EAM (force field) gives Fe2Co3PtNi6 [Pm] a bulk modulus of 177 GPa. PBEsol gives monoclinic Li₃Al₂Bi₂ [No. 12] a lattice constant a of 16.67 Å, a lattice constant b of 4.524 Å, a lattice constant c of 4.365 Å, a density of 5.109 g/cm³, a mean distance to the nearest neighbour of 2.811 Å and a β of the conventional cell of 103.3 °. r²SCAN gives cubic BaLaFe₂O₆ [No. 225] (-3% uniaxial strain along [111]) a density of states within about 0.2 eV of the Fermi level of 0.243 states/eV per atom, a spin polarisation near the Fermi level of -18.28 % and a largest spin moment on one atom of 3.429 μB. CHGNet 0.3.0 (machine-learned potential) gives trigonal IrCu₂ [No. 164] (-4.5% biaxial strain in the (0001) plane) a volume of 12 Å³ per atom. rigid-ion Morse (force field) predicts that ZrGeO4 [I41/a] (+2.4% biaxial strain in the (110) plane) has an energy relative to the unstrained cell of 14.68 meV/atom and a mean in-plane stress, positive in tension of 9.022 GPa. PBEsol predicts that loellingite iron diarsenide has a volume of 15 Å³ per atom. In the lab, it shows a volume of 15.24 Å³/atom (diffraction). r²SCAN predicts that fcc iron [No. 225] (remark: not the ground state) has a net moment of 2.8 μB per atom. When Fe (fcc, Fm-3m) is measured, the saturation moment per atom is 2.5 μB (film, metastable fcc, epitaxial, high-spin, lattice constant 3.65 A). PW91 gives γ-CuI [F-43m] a bulk modulus of 40 GPa. As measured, CuI (F-43m) has a bulk modulus of 36.6 GPa (powder, high-pressure neutron diffraction). LDA predicts that hexagonal SiO₂ (silica) [No. 180] has a calculated smallest direct gap of 5.522 eV. In experiments on SiO2 (P42/mnm), the optical gap is 8.75 eV (single crystal, 290 K, optical absorption threshold). rev-vdW-DF2 predicts that hexagonal BAs (boron arsenide) [No. 194] (+0.5% biaxial strain in the (0001) plane) has an energy relative to the unstrained cell of 1.198 meV/atom and a mean in-plane stress, positive in tension of 2.125 GPa. PBE predicts that tetragonal HfZrSnGeO₈ [No. 82] (remark: doubtful: it includes the strain energy of another functional's geometry) has an energy of formation of -2.5 eV per atom. PBE0@PBE gives a two-dimensional crystal of ZnGeI₆ a calculated band gap of 1.8 eV.